Computed values

| Compound | Symmetry | System | Method | Remark | Result | experimental value |
|---|---|---|---|---|---|---|
| ordered Ge₀.₂₅Si₀.₇₅ | P2/m | point defect Siᵢ⁰, in the germanium-rich limit, using a cell of 32 atoms | PET-OMat-S (machine-learned potential) | - | formation enthalpy 3.7 eV | - |
| In3GaN4 | Cm | (010) surface, 5.2 Å film | optB88-vdW | - | theoretical lowest direct band-gap energy E_dir 0.480 eV | - |
| ordered GeS₀.₅Se₀.₅ | Pmc2₁ | nanosheet, number of layers: 1 | LDA | - | VBM depth below vacuum 5.3 eV | GeS0.5Se0.5 (alloy, Pnma): ionisation energy 5.6 eV (XPS) |
| fcc Ag | - | - | WC | - | cell volume per atom 17 Å^3/atom | volume 17.06 Å³/atom (diffraction) |
| ordered Hf₀.₂₅Zr₀.₇₅N | R3̄m | point defect W_Zr (site 2 of 2), 1/12 substitution | PBEsol | - | lattice parameter a 3.195 Å; unit cell dimension c 31.35 Å; ⟨dNN⟩ (dopant site, 6-fold coordination) 2.234 Å; change in average atomic volume -1.176 % | - |
| SrCaZn₄P₄ | C2/m | (010)-oriented surface, 8.0 Å thick | PBEsol | - | VBM depth below vacuum 4.1 eV | - |
| ZrPtSi₂ | Pmn2₁ | (100)-oriented surface, 8.1 Å thick | PBEsol | - | WF 4.2 eV | - |
| Sn4P3 | R-3m | As substituting for P (site 1 of 2), 1 in 12 | PET-OMat-S (machine-learned potential) | - | energy of substitution 0.0 eV | - |
| C | R3̄m | nanosheet, 2L | rev-vdW-DF2 | - | cleavage energy 0.4 J m-2 | - |
| Ga2Al3As4Sb | R3m | (11-20) surface, 6.2 Å film | optB88-vdW | - | theoretical lowest direct band-gap energy E_dir 0.310 eV | - |
| TiNbRu4Al2 | P4/mmm | - | PBE | - | cell volume per atom 14 Å^3/atom | - |
| rock-salt RbH | Fm-3m | - | PBE | - | cell volume per atom 28 Å^3/atom | volume 27.50 Å³/atom (diffraction) |
| wurtzite InN | P6₃mc | (112̄0)-oriented surface, 7.1 Å thick | PBE | - | specific surface energy 1.2 J m-2 | - |
| NbWMo₂Se₈ | Pmm2 | point defect As_Se (site 1 of 4), 1/16 substitution | r2SCAN+D3(BJ) | - | energy of substitution 1.7 eV | - |
| Li₂SnN₂ | P3̄m1 | - | PBE0@PBE | - | theoretical lowest direct band-gap energy E_dir 3.731 eV | - |
| HfZr₂Ni₃Al₃ | Amm2 | (010)-oriented surface, 11.9 Å thick | PBE | - | mean nearest-neighbor separation 2.554 Å; slab thickness between the outermost nuclei 10.49 Å; closest atom–atom distance 2.458 Å | - |
| Li₂InAlS₄ | I4̄ | point defect Ga_In, 1/4 substitution | r2SCAN | doubtful: it includes the strain energy of another functional's geometry | energy of substitution -0.2 eV | - |
| ScInSi2O7 | C2 | neutral O vacancy (site 3 of 4), 33-atom cell | r2SCAN | - | average outward movement of the atoms coordinating the defect site -0.328 Å; maximum atomic displacement in the host lattice 0.329 Å | - |
| Y4Pt4SnGe3 | P-43m | - | LDA | doubtful: it includes the strain energy of another functional's geometry | YPtSn–YPtGe mixing energy (F4̄3m endmembers as reference) 9.954 meV/atom | - |
| Al₂AsBi | R3m | (112̄0)-oriented surface, 4.2 Å thick | MACE-MPA-0 (machine-learned potential) | - | specific surface energy 0.4 J m-2 | - |
| AsTaO₄ | Pnna | - | r2SCAN | doubtful: it includes the strain energy of another functional's geometry | formation energy from the elements -2.3 eV atom⁻¹ | - |
| 1T-SnSSe | - | - | HSE06 | - | theoretical lowest direct band-gap energy E_dir 2.077 eV | - |
| Pb₂SnS₂Se | Cm | - | SevenNet-0 (machine-learned potential) | - | cell volume per atom 27 Å^3/atom | - |
| ordered In₀.₆Ga₀.₄Sb | C2 | - | PBEsol | - | mean In–neighbor distance (4 nearest neighbors) 2.818 Å | - |